| compound | symmetry | system | functional | result | experiment |
|---|---|---|---|---|---|
| BaV2O2F8 | P6, #168 | ISPIN = 1 | HSE06 hybrid DFT | computed minimum direct band gap 5.71 eV; density 2.50 g/cm^3 | - |
| Hg2Cd3Se5 | Cmc2_1, #36 | - | r2SCAN+rVV10 | computed minimum direct band gap 0.38 eV | - |
| BaGeTeO6 | P312, #149 | - | HSE06 hybrid DFT | computed minimum direct band gap 5.19 eV | - |
| Cs9(CN)2I7 | C2/m | - | HSE06 hybrid DFT | computed minimum direct band gap 5.13 eV | - |
| K2Na7Sb3 | P6_3/mmc, #194 | - | HSEsol | computed minimum direct band gap 0.98 eV; computed band gap with SOC 0.79 eV; density 2.68 g/cm^3; decomposition energy (negative if stable) 7 meV/atom | - |
| CaHf2O5 | P2_1/c, #14 | - | HSE06 hybrid DFT | computed minimum direct band gap 5.38 eV; computed band gap with SOC 5.35 eV | - |
| Ba2C3 | C2/m, #12 | - | HSE06 hybrid DFT | computed minimum direct band gap 1.71 eV | - |
| HgMnTe | P4/nmm, #129 | - | HSE06 hybrid DFT | computed minimum direct band gap 1.91 eV; computed band gap with SOC 1.45 eV; density 6.10 g/cm^3; decomposition energy (negative if stable) 31 meV/atom | - |
| GaSnTaS5 | P21/c | - | r2SCAN+rVV10 | computed minimum direct band gap 0.90 eV | - |
| α-gallia | R-3c, #167 | - | r2SCAN+rVV10 | computed minimum direct band gap 3.85 eV | smallest direct gap 5.3 eV (α (corundum)) |
| Cs3MgInSn3 | P21/m | - | r2SCANh | computed minimum direct band gap 1.56 eV; computed band gap with SOC 1.52 eV; density 3.98 g/cm^3; decomposition energy (negative if stable) 32 meV/atom | - |
| InGa3O6 | P63/mcm | - | r2SCAN meta-GGA | computed minimum direct band gap 2.17 eV | In0.5Ga1.5O3 (alloy, monoclinic beta-Ga2O3 type (dominant), C2/m): band gap 4.55 eV (film) |
| LaPtSb | F-43m | - | HSE06 hybrid DFT | computed minimum direct band gap 0.78 eV | - |
| YCrNbO7 | P-1, #2 | ISPIN = 1 | r2SCAN+rVV10 | computed minimum direct band gap 2.76 eV | - |
| Zn3Be2O5 | P2_1, #4 | - | r2SCAN meta-GGA | computed minimum direct band gap 2.92 eV | - |
| LaCo2F7 | P2_1, #4 | - | r2SCAN+U | computed minimum direct band gap 3.84 eV | - |